Calculated properties

| Formula | Symmetry | System | Method | Remark | Result | expt. |
|---|---|---|---|---|---|---|
| Pr2FeAlN4 | P21/m | - | r2SCAN | 4f moments left out | largest local moment 3.32 Bohr magnetons; magnetisation μ$_{0M}$ 0.00 T; energy change from FM to the most stable non-FM ordering -76 meV per magnetic atom | - |
| SbAsTe$_{3}$ | #12 | - | r2SCAN+rVV10 | - | a-axis lattice thermal conductivity at 300 K (r2SCAN, phonon BTE) 0.51 W m-1 K-1; component of the lattice thermal conductivity tensor along b at 300 K (DFT-r2SCAN, BTE) 1.77 W m-1 K-1; κ$_{L}$ along c at 300 K (r2SCAN-BTE) 0.91 W m-1 K-1; cutoff MFP giving half of the total lattice thermal conductivity at 300 K by the BTE with the r2SCAN meta-GGA 12.6 nm; direction-averaged phonon thermal conductivity of the isotopically pure crystal at 300 K from the Boltzmann transport equation with r2SCAN 1.06 W m-1 K-1; four-phonon (4ph) share of scattering among the phonons responsible for heat transport at 300 K from the Peierls–Boltzmann equation in r2SCAN 9.7 % | - |
| Se2S | P21/c | - | r2SCAN | - | volume 29.6 Å³ per atom | - |
| Cu$_{2}$In$_{3}$Ge | #115 | - | r2SCAN | - | volume 19.8 Å³ per atom | - |
| NaSrTiReO6 | P4mm | - | r2SCAN | - | volume 11.7 Å³ per atom | - |
| LaPtRh2O6 | Cmmm | - | r2SCAN | the magnetic order is undecided | net magnetic moment μ 0.05 μB per atom | - |
| Ti5Pt5GaGe2Si2 | I-4m2 | - | r2SCAN | - | net magnetic moment μ 0.00 μB per atom | - |
| RbErCdCl$_{6}$ | #149 | - | r2SCAN+rVV10 | - | elastic shear modulus 6 GPa; elastic modulus 15 GPa | - |
| Rb$_{4}$Pd | #164 | - | r2SCAN+rVV10 | - | heat of formation 0.10 eV per atom | - |
| ZnBeS2 | I-42d | - | r2SCAN+rVV10 | - | elastic shear modulus 50 GPa; elastic modulus 127 GPa | - |
| Bi$_{2}$TeS$_{2}$ | #160 | temperature: 300 | r2SCAN+rVV10 | - | largest principal value of the r2SCAN BTE lattice thermal conductivity tensor at 300 K 2.18 W m-1 K-1; direction-averaged phonon thermal conductivity of the isotopically pure crystal at 300 K from the Boltzmann transport equation with r2SCAN 1.75 W m-1 K-1; four-phonon (4ph) share of scattering among the phonons responsible for heat transport at 300 K from the Peierls–Boltzmann equation in r2SCAN 8.5 %; cutoff MFP giving half of the total lattice thermal conductivity at 300 K by the BTE with the r2SCAN meta-GGA 42.7 nm; a-axis lattice thermal conductivity at 300 K (r2SCAN, phonon BTE) 2.18 W m-1 K-1; component of the lattice thermal conductivity tensor along b at 300 K (DFT-r2SCAN, BTE) 2.18 W m-1 K-1 | - |
| HgV2O6 | C2/m | - | r2SCAN+D4 | - | elastic shear modulus 34 GPa; elastic modulus 88 GPa | - |
| K$_{3}$Nb$_{3}$O$_{6}$(BO$_{3}$)$_{2}$ | #157 | - | r2SCAN | - | theoretical density 3.82 g/cc; E$_{hull}$ (compound itself excluded from the hull) -10 meV per atom; E$_{coh}$ 6.16 eV per atom | - |
| Sc$_{2}$GeTe | #166 | - | r2SCAN, for the best-conducting or the mean polarisation | above a zero of ε1 at 0.47 eV that is too damped to count | first plasmon energy E$_{p}$ (best-conducting or mean polarisation) 16.34 eV | - |
| K2Cu3Se3 | P4/nmm | - | r2SCAN+rVV10 | - | reflectance contrast between polarisations at 633 nm 2 points | - |
| Ag$_{2}$Mg$_{2}$Fe(AsO$_{4}$)$_{3}$ | #15 | - | r2SCAN+U | - | elastic shear modulus 49 GPa; elastic modulus 130 GPa | - |
| G-La2Si2O7 | P21/c | (10-1) surface | r2SCAN | - | surface formation energy 0.81 J/m² | - |
| Sr$_{4}$Bi$_{3}$Te | #229 | (111) slab | r2SCAN+rVV10 | - | surface formation energy 0.43 J/m² | - |
| Ta$_{3}$Ni$_{2}$Ge | #227 | - | r2SCAN | - | net magnetic moment μ 0.00 μB per atom | - |
| Fe$_{2}$RuTe$_{3}$Se$_{3}$ | #31 | (010) slab, spin-unpolarized | r2SCAN+rVV10 | - | surface formation energy 1.45 J/m² | - |
| BaGe2P2 | P42mc | - | r2SCAN+rVV10 | - | volume 24.7 Å³ per atom | volume 24.66 Å³/atom (diffraction) |
| ZnGaAlGeN$_{4}$ | #7 | (100) slab | r2SCAN | - | surface formation energy 2.07 J/m² | - |
| MgZrAlB6 | Pbam | - | r2SCAN | - | net magnetic moment μ 0.00 μB per atom | - |
| spinel MnCr$_{2}$O$_{4}$ | - | - | r2SCAN+U | - | heat of formation -2.34 eV per atom | - |